Simulation summary

As3P2SbSc3Ti3 (space group Cm), keeping the Y3Sc3P2As3Sb lattice / rev-vdW-DF2 / computed E_gap 0.00 eV
AuCuK2Se2 (space group C2/m), keeping the Rb2AuCuSe2 lattice / DD-RSH-CAM / computed E_gap 3.14 eV
AlCuMg2Se4 (space group I-42m) / DD-r2SCANH / computed E_gap 3.09 eV
CdO3Zn2 (space group P3m1) / DFT-HSE06 / computed E_gap 1.11 eV
As2AuCs5 (space group R-3m) / B1WC / computed E_gap 1.54 eV
NbSe4Y (space group I4_1/a) / DFT-r2SCAN / computed E_gap 0.69 eV
Al3AuCu2 (space group P4/mmm) / LAK / computed E_gap 0.00 eV
CoGeZr2 (space group P2_1/m), ε_biax = -0.5% in the (010) plane / DFT-r2SCAN / computed E_gap 0.00 eV
AuInMg2S4 (space group I-42m), ε_biax = +1% in the (001) plane / PBE0-1/3 / computed E_gap 3.44 eV
CrZn3 (space group I4/mmm), spin polarisation off / DFT (LDA) / computed E_gap 0.00 eV
As2Ga5Sb3 (space group I-4m2) / WC / computed E_gap 0.00 eV
BaSrAs2O6 (space group Cm) / DFT-PBEsol / computed E_gap 0.89 eV
Al5Ru6Si (space group Cmmm) / DFT-PBEsol / computed E_gap 0.00 eV
As2BaTi (space group P6_3/mmc) / vdW-DF2 / computed E_gap 0.00 eV
Au2Al2C3 (space group R3m), at 3 GPa / DFT-PBEsol / computed E_gap 0.00 eV
CoPt2Si3Ti3 (space group P3m1), ε_biax = +2% in the (0001) plane / PBEsol+SOC / computed E_gap 0.00 eV
MgTe (space group F-43m), at 4.5 GPa / DFT-HSE06 / computed E_gap 3.41 eV; vs lab value: MgTe (F-43m) at ambient pressure: band gap = 3.5 eV (quoted in the Experimental column of Table 1)
Cd4Cu2S5O (space group C2/m), at 7.5 GPa / DFT-HSE06 / computed E_gap 0.00 eV
CaFeSn2 (space group Cmcm) / mBEEF / computed E_gap 0.00 eV
CsRbF4 (space group I41/amd) / DFT (LDA) / computed E_gap 0.53 eV
AgCuHg5 (space group Imm2), keeping the AgAu5Cu lattice / DFT-HSE06 / computed E_gap 0.00 eV
Hf6FeGa2 (space group P-62m), at 8 GPa / DFT-PBEsol / computed E_gap 0.00 eV
cobalt phosphoselenide (space group P2_1/c) / WC / computed E_gap 0.00 eV
MnP-type WP (space group Pnma), +5.4% shear strain between [001] and [100] / SCAN+rVV10 / computed E_gap 0.00 eV; vs lab value: unstrained WP (Pnma): band gap = 0 eV (a metal, no gap)
indium bismuthide (space group Fm-3m) / DFT (LDA) / computed E_gap 0.00 eV
As6Ga4In3Sb (space group R3m), ε_biax = +1% in the (0001) plane / DFT-r2SCAN / computed E_gap 0.00 eV
magnesium aluminate (space group R3m), -2.4% [11-20] uniaxial strain / GW (G0W0@r2SCAN) / computed E_gap 7.65 eV
CoCuO3 (space group C2/m) / TASK / computed E_gap 0.00 eV
As3B7Sb4 (space group R3), ε_biax = -1.2% in the (0001) plane / HSEsol / computed E_gap 1.38 eV
Co2Fe7 (space group P-3m1), ε_biax = +0.5% in the (0001) plane / PBEsol+DMFT / computed E_gap 0.00 eV
Pt2Se3TaTe3 (space group Cm), pressurized to 4 GPa / HSE12s+SOC / computed E_gap 0.00 eV
MoPd12 (space group Im-3) / DFT-PBEsol / computed E_gap 0.00 eV